According to PBEsol+DMFT, YRuZn2 [I4/mmm] has a maximum dynamically screened moment of a d shell in the paramagnetic state of 0.095 Bohr magnetons, a largest instantaneous d-shell moment m_inst of 1.417 Bohr magnetons and a quasiparticle mass enhancement of 1.111. According to SCAN, Ag5InGe [P4/mmm] (remark: doubtful: it includes the strain energy of another functional's geometry) has a ΔEf of 0.05 eV per atom. According to DFT-HSE06, Na3SH [Pm-3m] has a calculated energy gap of 4.30 eV. At the DFT-r2SCAN level, La2PdNiSb2 [P-6m2] shows a cell volume per atom of 24.8 Å³/atom. According to MACE-MPA-0 (machine-learned potential), Ta2Hf2Ru [I4/mmm] has a bulk modulus of 161 GPa. According to DFT-PBEsol, NbRu2Cu [P4/mmm] has a lowest zone-center optical phonon frequency (negative if imaginary) of 158.6 cm-1. According to TASK, Mg2Al2Se3Te2 [P-3m1] has a reciprocal of the direction-averaged inverse hole effective mass of 0.821 m_0. According to MS-PBEl, VFeSb [P6_3/mmc] (+1.5% uniaxial strain along [1-100]) has a DOS near EF (about ±0.2 eV) of 0.693 states/eV per atom. When unstrained MgTe (P63mc) is measured, the volume is 33.00 Å³/atom (diffraction). According to DFT (LDA), wurtzite MgTe [P63mc] (-3% uniaxial strain along [11-20]) has a cell volume per atom of 32.2 Å³/atom. At the DFT-r2SCAN level, Heusler TaCo2Al (-0.75% uniaxial strain along [110]) shows a calculated energy gap of 0.00 eV. According to rVV10, Sn3SSe5 [R3] (+2.4% shear strain between [1-100] and [11-20]) has a lowest zone-center optical phonon frequency (negative if imaginary) of 54.59 cm-1. Experimentally, unstrained Co2FeSi (L2_1 full Heusler, Fm-3m) has an ordered moment of 2.6 μB (for Fe, 300 K, XMCD at L2). At the DFT-r2SCAN level, Heusler Co2FeSi (-3.6% uniaxial strain along [001], other dimensions held) shows a DOS near EF (about ±0.2 eV) of 0.235 states/eV per atom, a ⟨vF⟩ of 7.174 10⁵ m/s, a spin polarization around the Fermi energy of 18.63 %, a maximum spin magnetic moment on a single atom of 3.094 Bohr magnetons, a total energy per atom referenced to zero strain of 16.61 meV/atom and an applied uniaxial stress (σ > 0 for tension) of -13.90 GPa. At the mBEEF level, Ta2NbW3C3 [P3m1] (remark: doubtful: it includes the strain energy of another functional's geometry) shows a ΔEf of -0.28 eV per atom. According to PET-MAD-S 1.6 (machine-learned potential), Li5HF4 [R-3m] (remark: without LO-TO splitting) has a maximum zone-center phonon frequency (no LO-TO splitting) of 1088 cm-1. According to DFT-PBEsol, Sr2Hf3O8 [C2/m] has a lowest zone-center optical phonon frequency (negative if imaginary) of 86.94 cm-1, an average high-frequency dielectric constant of 3.829 and a polarization-averaged long-wavelength refractive index of 1.957. At the MS0 level, MgCdAg2Sc2Te6 [P1] shows a ΔE_mix vs. Cm MgAgScTe3 and Cm CdAgScTe3 of 0.075 meV/atom.